ZnTe (F-43m); an optimally tuned hybrid (PBE-based); tuned short-range Fock exchange fraction α: 31.2 %; quadratic spread of the Wannier function used to tune the functional: 3.52 Å²
Ba2YGaTe5 (Cmc2_1, No. 36); DD-RSH-CAM with spin-orbit coupling; computed energy gap: 1.18 eV; vs lab value: band gap 1.08 eV (powder, diffuse reflectance)
Gd2HfO5 (Cmcm, No. 63); Meep, on r2SCAN with the gap of HSE06; extinction ratio of the wire grid at 193 nm: 5.9 dB; transmission of the wire grid at 193 nm: 62 %
Cd8Te7Se (F-43m, No. 216); DFT-r2SCAN; r2SCAN electron-phonon coupling constant λ at a doping of 0.1 holes per atom: 0.26; Allen–Dynes log-average phonon frequency (0.1 holes/atom, r2SCAN): 5.5 meV; r2SCAN-based critical temperature for superconductivity in anisotropic theory under p-type doping of 0.1 holes per atom: 0.0 K; r2SCAN-calculated critical temperature for superconductivity at a hole doping level of 0.1 per atom: 0.0 K
La4As3S (Cmmm); r2SCAN+rVV10, for the best-conducting or the mean polarisation; energy of the lowest-lying plasmon mode for the most conducting or the mean polarization: 1.05 eV
MgAl2GeN4 (Pmn21); G0W0 with spin-orbit coupling; computed energy gap: 5.47 eV
NaGaTe2 (I4/mcm, No. 140), (211) surface; r2SCAN+rVV10; surface energy per unit area: 0.36 J m-2
Bi8Te7 (P-3m1, No. 164); r2SCAN+rVV10; formation energy from the elements: -0.21 eV atom⁻¹
YMoN2 (Pnma); Boltzmann equation in r2SCAN; r2SCAN BTE coherent share of κ_lat at 300 K: 0.92 %; average frequency-normalised phonon broadening at 300 K at the r2SCAN level: 0.5 %
Cu2ZnSiSe2S2 (Pc, No. 7); DFT-r2SCAN; formation energy from the elements: -0.59 eV atom⁻¹
L12 TaCo3 (Pm-3m, No. 221); DFT-r2SCAN; shear modulus of elasticity: 91 GPa; Young's modulus (Y): 244 GPa
YGaTeO6 (P-31c, No. 163); DFT-r2SCAN; magnetic moment: 0.00 μB/atom